| formula | symmetry | theory | static permittivity | lab value |
|---|---|---|---|---|
| La<sub>3</sub>BO<sub>3</sub>N<sub>2</sub> | Pnma | DFT (r2SCAN) | 24.7 | - |
| Gd<sub>3</sub>OsO<sub>7</sub> | Amm2 | r²SCAN and HSE06 | 28.0 | - |
| AgTaP<sub>2</sub>O<sub>6</sub>(P<sub>2</sub>O<sub>7</sub>) | P2<sub>1</sub>2<sub>1</sub>2<sub>1</sub> | DFT (r2SCAN) | 8.4 | - |
| Lu<sub>2</sub>MoO<sub>6</sub> | I-42m | DFT (r2SCAN) | 11.7 | - |
| YBiOS<sub>2</sub> | P4/nmm | r²SCAN and r²SCAN+rVV10 | 102.0 | - |
| Fe2V2O7 | C2/m | r²SCAN+U and HSE06 | 40.6 | - |
| CaHf(SO<sub>4</sub>)<sub>3</sub> | R3c | DFT (r2SCAN) | 6.6 | - |
| Pb<sub>2</sub>Fe(CN)<sub>6</sub> | P-3 | r²SCAN and r²SCAN+rVV10 | 11.4 | - |
| K<sub>2</sub>MoO<sub>4</sub> | C2/m | DFT (r2SCAN) | 7.2 | static permittivity 6.37 (at room temperature, by microwave dielectric resonance, on a polycrystal) |
| MgSiF<sub>6</sub> | R-3 | DFT (r2SCAN) | 4.4 | - |
| YMgO(BO<sub>3</sub>) | Pnma | DFT (r2SCAN) | 20.6 | - |
| N<sub>2</sub>O<sub>3</sub> | P2<sub>1</sub>2<sub>1</sub>2<sub>1</sub> | r²SCAN and r²SCAN+rVV10 | 5.3 | - |
| spinel Y<sub>2</sub>CdSe<sub>4</sub> | - | r²SCAN and r²SCAN+rVV10 | 13.5 | - |
| CoCl<sub>2</sub>·H<sub>2</sub>O | Pna2<sub>1</sub> | r²SCAN+U+rVV10 and HSE06 | 8.7 | - |
| SrSbF<sub>5</sub> | Pbcm | DFT (r2SCAN) | 8.8 | - |
| CaGd<sub>2</sub>O<sub>4</sub> | Fd-3m | r²SCAN and HSE06 | 14.4 | - |
| Mg<sub>5</sub>TeSe<sub>4</sub> | I-4m2 | r²SCAN and r²SCAN+rVV10 | 6.8 | - |
| Mn2GeS4 | Pnma | r²SCAN and HSE06 | 12.3 | - |
| NaLa(SO<sub>4</sub>)<sub>2</sub> | P-1 | DFT (r2SCAN) | 9.6 | - |
| γ-InSe | - | r²SCAN and r²SCAN+rVV10 | 9.7 | static permittivity 7.6 (layered, along c, reflectivity) |
| Sr3As4 | Fdd2 | r²SCAN and r²SCAN+rVV10 | 15.6 | - |
| MnIn2TiO6 | R3 | r²SCAN+U and HSE06 | 17.7 | - |
| Cu<sub>2</sub>GaCrO<sub>4</sub> | P-3m1 | r²SCAN+U and HSE06 | 8.8 | - |
| tetragonal FeCr<sub>2</sub>O<sub>4</sub> | - | r²SCAN+U and HSE06 | 15.0 | FeCr2O4 (chromite, Fd-3m): static permittivity 11 |